Computed values

ordered AgTa₀.₅Nb₀.₅O₃ (R3̄) was studied in DFT-PBEsol, where its mean atomic volume equals 11.9 Å³ per atom. Rb₂AgSb (Cmcm) (+0.8% (100) biaxial strain) was studied in PET-OMat-S (machine-learned potential), where its mean atomic volume equals 40.2 Å³ per atom. Within WC, CsLiClBr (R3m) (at 1 GPa) is found to have a mean atomic volume of 27.8 Å³ per atom. Within DFT (LDA), Na2OsBr6 (Fm-3m) (remark: doubtful) is found to have a mean atomic volume of 26.1 Å³ per atom. NbW₂Si₆ (C222) was studied in PET-MAD-S 1.6 (machine-learned potential), where its mean atomic volume equals 13.6 Å³ per atom. Within MACE-MPA-0 (machine-learned potential), Pb₂SnTi₃O₉ (P4/mmm) is found to have a mean atomic volume of 12.5 Å³ per atom. InTe (indium monotelluride) (Fm3̄m) (+1% (001) biaxial strain) was studied in SevenNet-0 (machine-learned potential), where its mean atomic volume equals 31.8 Å³ per atom. When unstrained InTe (Fm-3m) is measured, the volume is 29.22 Å³/atom (diffraction). Ba3SrZr2Nb2O12 (I4mm) (+0.5% uniaxial strain along [001]) was studied in DFT-PBEsol, where its mean atomic volume equals 14.0 Å³ per atom. Within rigid-ion Morse (force field), ZrTiO4 (Pmn21) (+2% uniaxial strain along [100]) is found to have a mean atomic volume of 19.5 Å³ per atom. Within PET-OMat-S (machine-learned potential), tetragonal magnesium orthotitanate (-4.5% (001) biaxial strain) is found to have a mean atomic volume of 10.6 Å³ per atom. Within PET-OMAD-S (machine-learned potential), Zr₃MoN₄ (P6̄m2) is found to have a mean atomic volume of 11.2 Å³ per atom. Sc₂AlN₃ (P3̄m1) (-1% [112̄0] uniaxial strain) was studied in DFT (r2SCAN), where its mean atomic volume equals 10.3 Å³ per atom. In4GaAl3N8 (Cm) (-0.5% biaxial strain in the (001) plane) was studied in PET-OMat-S (machine-learned potential), where its mean atomic volume equals 13.3 Å³ per atom. Within PET-OMAD-S (machine-learned potential), HfTiO4 (P-421m) (-0.5% uniaxial strain along [100]) is found to have a mean atomic volume of 11.3 Å³ per atom. TiF₂Br₂ (Cmmm) was studied in DFT (LDA), where its mean atomic volume equals 22.8 Å³ per atom. Within DFT-PBE, ordered TaGe₀.₅Sn₀.₅ (P3m1) is found to have a mean atomic volume of 22.1 Å³ per atom.